First-principles data

## GaTaC2 (space group P63mc), on the lattice of GaVC2
PBE0 results
calculated band gap: 1.50 eV

## klockmannite copper(II) selenide (space group P63/mmc, no. 194), started as P63/mmc
PBE results
density of states N(E) averaged over approximately EF ± 0.4 eV: 0.363 states/eV per atom

## WPt2Se6, 2D form, on the lattice of WPt2S6
PBEsol results
E_vac − EF: 4.49 eV

## SrSi6N8 (space group Imm2, no. 44), -4.5% uniaxial strain along [001]
PBEsol results
atomic volume: 11.4 A^3/atom
experiment: unstrained SrSi6N8 (Imm2): volume 11.64 Å³/atom (diffraction)

## ordered Cd0.25Zn0.75S (space group P-43m, no. 215)
PBE+D3 results
atomic volume: 20.8 A^3/atom

## ordered Sb2S1.5Te1.5 (space group C2/m, no. 12)
r2SCAN results
remark: doubtful: it includes the strain energy of another functional's geometry
ΔEf: -0.14 eV/atom

## W3MoCrN5 (space group P3m1), -1% uniaxial strain along [0001]
PBEsol results
a-axis length: 2.831 Å
cell length c: 13.88 Å
mass density: 13.26 g/cm³
average distance from each atom to its closest neighbor: 2.129 Å
shortest W–X distance (X in the first shell): 2.127 Å
largest W–ligand distance in the first coordination shell: 2.191 Å

## ordered Hg0.25Zn0.75Se (space group P3m1, no. 156)
PET-OMat-S+D3(BJ) (machine-learned potential) results
ΔEf: -0.51 eV/atom